First-principles data

Na3AgO2 (Ibam) was studied in HISS+SOC, where its calculated smallest direct gap equals 3.093 eV.
Within PET-OMAD-S (machine-learned potential), ScZr2PdCu2Al3 (Amm2, no. 38) is found to have a lowest optical phonon at the zone centre (negative if imaginary) of 120.9 cm⁻¹.
Within PET-OMat-S (machine-learned potential), CuIn2PS2 (I-4m2) is found to have an elastic constant C44 of 36.33 GPa, a Poisson's ratio (Hill average) of 0.313, a longitudinal speed of sound in a polycrystal of 4.598 km/s, a transverse speed of sound in a polycrystal of 2.401 km/s and an elastic Debye temperature of 280.2 K.
BaSrAuBi (F-43m, no. 216) was studied in PET-OMAD-S (machine-learned potential), where its shear modulus (Hill average) equals 16.60 GPa, its Young's modulus (Hill average) equals 43.11 GPa, its elastic constant C11 equals 69.91 GPa, its elastic constant C12 equals 18.40 GPa, its elastic constant C44 equals 12.29 GPa and its Poisson's ratio (Hill average) equals 0.298.
Within DFT (PBEsol), Cs2NaRhI4Br2 (C2/m, no. 12) (in the Rb2NaRhI4Br2 lattice) is found to have a static dielectric constant of 7.6.
Within HSE06@PBE, Ga4P2AsSb (Pmm2) is found to have a calculated band gap of 1.14 eV.
Within SevenNet-0+D3(BJ) (machine-learned potential), InAl2As2P (Pm, no. 6) is found to have an elastic Debye temperature of 307.1 K.
Within DFT (PBEsol), NaLuO2 (P63/mmc) is found to have a volume of 13.2 Å³/atom.
Within PBEsol+SOC, ordered Cs0.5Rb0.5VN2 (F-43m, no. 216) (remark: doubtful: the cell and its end members may not have kept one structure) is found to have an energy of mixing from RbVN2 and CsVN2 in the Fd-3m structure of -1.274 meV/atom.
Within r2SCAN+D3(BJ), Sn2TaSe4Te2 (C2/m, no. 12) (+0.5% isotropic strain within the (001) plane) is found to have a density of states within about 0.2 eV of the Fermi level of 0.311 states/eV per atom.
ordered MgInI0.5Br1.5Cl (Fmmm, no. 69) was studied in MACE-MPA-0 (machine-learned potential), where its elastic Debye temperature equals 200.7 K.
Within HSE06 hybrid DFT, RuRh (Pmmn) (on the lattice of RuPt) is found to have a density of states within about 0.2 eV of the Fermi level of 0.873 states/eV per atom and a mean Fermi velocity of 5.573 10⁵ m/s.
Measurements on ScAlO3 (Pnma) find a volume of 9.30 Å³/atom (diffraction). Within DFT (PBEsol), ScAlO3 (P21/m) is found to have a volume of 11.8 Å³/atom.
Pt2CuGa (I4/mmm, no. 139) was studied in DFT (PBEsol), where its bulk modulus equals 221 GPa.
Within DFT-LDA, Y2CuGa (Fm-3m) is found to have a lowest optical phonon at the zone centre (negative if imaginary) of 71.81 cm⁻¹.
spinel CdIn2O4 (Fd-3m) (+1% uniaxial strain along [001]) was studied in r2SCAN+D4, where its calculated band gap equals 1.58 eV.
Within DFT (PBEsol), Pt2AuCu3 (P4/mmm, no. 123) is found to have a bulk modulus of 207 GPa.
Within DD-RSH-CAM, Ca6TiS8 (Fm-3m, no. 225) is found to have a calculated smallest direct gap of 3.452 eV.
In the lab, unstrained BiVO4 (pucherite, Pbcn) shows a density of 6.57 g/cm³ (calculated from X-ray cell). In the lab, unstrained BiVO4 (tetragonal scheelite type, I41/a) shows a = 5.147, c = 11.722 Å. tetragonal scheelite bismuth vanadate (I4_1/a, no. 88) (-3% isotropic strain within the (110) plane) was studied in r2SCAN meta-GGA, where its lattice constant c equals 11.27 Å, its density equals 7.285 g/cm³, its mean distance to the nearest neighbour equals 1.828 Å, its shortest distance from V to its first shell of neighbours equals 1.713 Å, its longest distance from V to its first shell of neighbours equals 1.726 Å and its strain normal to the (110) plane equals 3.022 %.
Hf2Nb5 (R-3m, no. 166) was studied in DFT-LDA, where its density of states within about 0.2 eV of the Fermi level equals 1.563 states/eV per atom.
Within DFT (PBEsol), Ta4Pd (I4/mmm, no. 139) is found to have a lowest optical phonon at the zone centre (negative if imaginary) of 88.73 cm⁻¹.
LiSr2NTe (P4/mmm, no. 123) was studied in HSE06 hybrid DFT (remark: doubtful), where its hole mass (harmonic mean over directions) equals 0.391 m_e.
TiIr (Cmmm, no. 65) (-0.75% isotropic strain within the (001) plane) was studied in r2SCAN meta-GGA, where its lowest optical phonon at the zone centre (negative if imaginary) equals 102.5 cm⁻¹.
Experiment gives In0.6Ga0.4As (alloy, F-43m) a highest zone-centre phonon of 255 cm⁻¹ (far-infrared reflectivity). Within SevenNet-l3i5 (machine-learned potential), ordered In0.6Ga0.4As (R3m, no. 160) (remark: without LO-TO splitting) is found to have a highest zone-center phonon of 224 cm-1.
InZr2Ti (P4/mmm, no. 123) was studied in WC, where its formation energy equals -0.18 eV/atom.
NiAs-type scandium monotelluride (P6_3/mmc, no. 194) (-2% isotropic strain within the (11-20) plane) was studied in r2SCAN meta-GGA (remark: doubtful), where its mean Fermi velocity equals 2.945 10⁵ m/s.
Ca4PTe2Cl (I4/mmm, no. 139) was studied in r2SCAN meta-GGA, where its hole mass (harmonic mean over directions) equals 0.869 m_e.
MgTiRhTl (F-43m, no. 216) was studied in DFT (PBEsol), where its electron effective mass equals 1.26 m_e.
Within PET-OMAD-S (machine-learned potential), Mg6GeO8 (Fm-3m, no. 225) (remark: without LO-TO splitting) is found to have a highest zone-center phonon of 594 cm-1.
Within MACE-MPA-0 (machine-learned potential), BiSbGeO5 (Cm, no. 8) is found to have a transverse speed of sound in a polycrystal of 2.233 km/s and an elastic Debye temperature of 296.1 K.
Within r2SCAN meta-GGA, ordered InAs0.25Sb0.75 (R3m, no. 160) is found to have a density of 5.570 g/cm³, a mean distance to the nearest neighbour of 2.763 Å, a lattice constant a of 4.560 Å, a lattice constant c of 44.67 Å and a mean distance from the As site to its 4 nearest neighbours of 2.720 Å.
Ba2AlO3Br (P4/nmm, no. 129) was studied in DFT (PBEsol), where its elastic constant C13 equals 17.55 GPa, its elastic constant C33 equals 23.34 GPa, its elastic constant C44 equals 18.85 GPa, its Poisson's ratio (Hill average) equals 0.200, its longitudinal speed of sound in a polycrystal equals 3.610 km/s and its transverse speed of sound in a polycrystal equals 2.210 km/s.